DFT results

* Zn3Mg2O5 (Imm2): SevenNet-0 (machine-learned potential) (remark: without LO-TO splitting) maximum zone-center phonon frequency (no LO-TO splitting) 554 cm⁻¹
* 2H-tungsten(IV) selenide, +1.2% biaxial strain in the (0001) plane: GFN1-xTB (tight binding) (remark: without LO-TO splitting) maximum zone-center phonon frequency (no LO-TO splitting) 306 cm⁻¹; vs lab value: unstrained WSe2 (P63/mmc): highest zone-centre phonon = 310 cm⁻¹ (resonant Raman scattering)
* AlGa3P4 (Amm2), -0.75% biaxial strain in the (001) plane: PBEsol (remark: without LO-TO splitting) maximum zone-center phonon frequency (no LO-TO splitting) 441 cm⁻¹
* Al7Ni5Co2 (P2/m): MACE-MPA-0 (machine-learned potential) (remark: without LO-TO splitting) maximum zone-center phonon frequency (no LO-TO splitting) 350 cm⁻¹
* GaHO2, freestanding sheet, on the lattice of AuHO2: PW91 (remark: without LO-TO splitting) maximum zone-center phonon frequency (no LO-TO splitting) 1361 cm⁻¹
* Ag2ClBr (R-3m), -3% biaxial strain in the (0001) plane: PBE (remark: without LO-TO splitting) maximum zone-center phonon frequency (no LO-TO splitting) 155 cm⁻¹
* ZnCdTe2 (P3m1), -2.4% biaxial strain in the (0001) plane: PBE (remark: without LO-TO splitting) maximum zone-center phonon frequency (no LO-TO splitting) 168 cm⁻¹
* KZnP (P63/mmc), -1% biaxial strain in the (0001) plane: revPBE (remark: without LO-TO splitting) maximum zone-center phonon frequency (no LO-TO splitting) 311 cm⁻¹
* defect chalcopyrite zinc selenogallate (I-4), +2% biaxial strain in the (001) plane, other dimensions held: PBEsol (remark: without LO-TO splitting) maximum zone-center phonon frequency (no LO-TO splitting) 242 cm⁻¹; vs lab value: unstrained ZnGa2Se4 (I-4): highest zone-centre phonon = 259 cm⁻¹ (room-temperature Raman)
* boron monoarsenide (BAs) (P63/mmc): rVV10 (remark: without LO-TO splitting) maximum zone-center phonon frequency (no LO-TO splitting) 808 cm⁻¹; vs lab value: BAs (zinc blende, F-43m): highest zone-centre phonon = 698 cm⁻¹ (single crystal, 294 K, Raman spectroscopy)
* InGaSe2 (P-3m1), -2.4% biaxial strain in the (0001) plane: PBE+D3(BJ) (remark: without LO-TO splitting) maximum zone-center phonon frequency (no LO-TO splitting) 274 cm⁻¹
* AlInO3 (R3c): MACE-MPA-0 (machine-learned potential) (remark: without LO-TO splitting) maximum zone-center phonon frequency (no LO-TO splitting) 650 cm⁻¹
* α-titanium (P63/mmc): RPBE (remark: without LO-TO splitting) maximum zone-center phonon frequency (no LO-TO splitting) 164 cm⁻¹
* HgCaMg2Se4 (R3m): SevenNet-l3i5 (machine-learned potential) (remark: without LO-TO splitting) maximum zone-center phonon frequency (no LO-TO splitting) 263 cm⁻¹
* B2 GaCo: PET-OMAD-S (machine-learned potential) (remark: without LO-TO splitting) maximum zone-center phonon frequency (no LO-TO splitting) 237 cm⁻¹
* SnSiSe4 (Fmm2): MACE-MPA-0 (machine-learned potential) (remark: without LO-TO splitting) maximum zone-center phonon frequency (no LO-TO splitting) 382 cm⁻¹